First-principles data

As7 Te2 Zn12 (Cm, #8)
functional: r²SCAN
theoretical band-gap energy: 0.0 eV

Ag8In8SbTe7S7At (P1)
functional: HSEsol
theoretical band-gap energy: 0.5 eV

Ge1 Na2 Se3 (Cmc21, #36)
functional: HSE
theoretical band-gap energy: 2.6 eV
expt.: Ge1 Na2 Se3 (P21/c): band gap = 2.6 eV (absorption edge in optical transmission)

Cd4 Cu2 Ga3 Li1 S10 (C2, #5)
functional: HSE
theoretical band-gap energy: 2.1 eV

As2 In1 K3 (Ibam, #72)
functional: HSE
theoretical band-gap energy: 1.3 eV

Br2 Cl2 Cs2 Mg1 (I4/mmm, #139)
functional: HSE
theoretical band-gap energy: 5.5 eV

C1 Nb1 Ta1 (Pca21, #29)
functional: r²SCAN
theoretical band-gap energy: 0.0 eV

As2 Ca4 Se1 (R-3m, #166)
functional: HSE
theoretical band-gap energy: 2.3 eV